Calculated properties

Q: What does r2SCAN give for α-WSnO4 (+1.5% (001) biaxial strain, out-of-plane dimension fixed)?
A: The lowest optical-branch frequency at the BZ center (negative for an imaginary mode) is -36.43 cm-1.

Task: estimate the PET-OMAD-S (machine-learned potential) result for tetragonal MoRh (P4/mmm).
Answer: atomic volume 14.2 Å³/atom

Q: What does PBEsol on HSE06 bands + spin-orbit coupling give for rock-salt MgTe?
A: The electron mobility (directional average, 300 K) is 209.9 cm² V⁻¹ s⁻¹, the mean mobility of electrons parallel to the strained plane at T = 300 K is 209.9 cm² V⁻¹ s⁻¹, the out-of-plane electron mobility at 300 K under in-plane strain is 209.9 cm² V⁻¹ s⁻¹, the hole mobility at 300 K averaged over x, y and z is 34.08 cm² V⁻¹ s⁻¹, the hole mobility at 300 K averaged over directions in the strained plane is 34.08 cm² V⁻¹ s⁻¹ and the hole mobility perpendicular to the strained plane at 300 K is 34.08 cm² V⁻¹ s⁻¹.

Task: estimate the rVV10 result for trigonal Sc2B (P-3m1).
Answer: lowest optical-branch frequency at the BZ center (negative for an imaginary mode) 159.3 cm-1

Q: What does LDA give for P2SSe2 (C2/m) (remark: doubtful: it relaxed to a cell whose proportions differ from the given one's by over 8%; without LO-TO splitting)?
A: The maximum zone-center phonon frequency (no LO-TO splitting) is 411 cm-1.

Task: estimate the PBEsol result for scheelite-type CaMoO4 (+2% (001) biaxial strain, out-of-plane dimension fixed).
Answer: calculated VBM–CBM gap 3.41 eV
Measurements on unstrained CaMoO4 (tetragonal scheelite, I41/a) find a band gap of 4.5 eV (single crystal, optical absorption).

Task: estimate the r2SCAN result for Cu2InGa (P4/mmm) (remark: doubtful).
Answer: average v_F 8.792 10⁵ m/s

Task: estimate the HSE06 result for TaMn (Pm-3m).
Answer: atomic volume 14.1 Å³/atom

Task: estimate the PBEsol result for Ti2PtNiSi2 (Pmn21).
Answer: G_H 107.6 GPa, Young's modulus E in the Hill approximation 272.9 GPa, Poisson's ratio (Hill) 0.268, polycrystalline longitudinal sound velocity 6.442 km/s, transverse elastic wave velocity in the polycrystal 3.626 km/s and Debye temperature from elastic constants 501.7 K

Q: What does r²SCAN+rVV10 give for hexagonal Nb4AlSiN2 (P-6m2) (remark: doubtful: it includes the strain energy of another functional's geometry)?
A: The formation energy from the elements is -0.84 eV/atom.

Task: estimate the SCAN+rVV10 result for orthorhombic SrCa3As2 (Immm).
Answer: mixing energy relative to Sr2As and Ca2As in the I4/mmm structure 60.12 meV atom⁻¹

Q: What does SG4 give for rhombohedral Ge2Sn3 (R3m)?
A: The atomic volume is 29.7 Å³/atom.

Task: estimate the r²SCAN+rVV10 result for orthorhombic Sr2AgAuPd2Si4 (C222).
Answer: D(E) averaged from about 0.2 eV below to about 0.2 eV above E_F 0.383 states/eV per atom

Q: What does r²SCAN+D4 give for TlSiS3 (P-31m)?
A: The average electron effective mass is 0.19 m₀.

Task: estimate the r2SCAN result for Ga3Al4P6As (R3m).
Answer: formation energy from the elements -0.64 eV/atom

Q: What does HSE06 give for tetragonal Ni4BC (P4/mmm)?
A: The lowest optical-branch frequency at the BZ center (negative for an imaginary mode) is 58.46 cm-1.